Simulation summary

TaTi (P4/nmm, no. 129) by SCAN -> volume per atom 17.3 Å³/atom
chalcopyrite magnesium silicon phosphide (I-42d, no. 122), -4.5% [110] uniaxial strain by HSE06 -> volume per atom 20.4 Å³/atom; vs measured: unstrained MgSiP2 (I-42d): volume = 20.65 Å³/atom (diffraction)
Au2SO3 (P21/c) by SevenNet-0 (machine-learned potential) (remark: doubtful: it relaxed to a cell whose proportions differ from the given one's by over 8%; without LO-TO splitting) -> maximum zone-center phonon frequency (no LO-TO splitting) 888 cm-1
Ag<sub>2</sub>CdHfSSe<sub>3</sub> (Amm2, no. 38) by HSE06 -> computed minimum direct band gap 1.956 eV
HgLi<sub>2</sub>SSiTe<sub>3</sub> (Cm, no. 8) by TASK -> computed electronic band gap 1.58 eV
Ag<sub>2</sub>GaSbTe<sub>4</sub> (Fmm2, no. 42) by r2SCAN -> volume per atom 32.5 Å³/atom
CrIO<sub>6</sub>Tl (C2, no. 5), up-up-down magnetic order by Hartree-Fock -> total magnetic moment per atom 0.07 μ_B/atom
Cs2CrF5 (P4/mmm) by GW (G0W0 from r2SCAN) -> computed electronic band gap 6.49 eV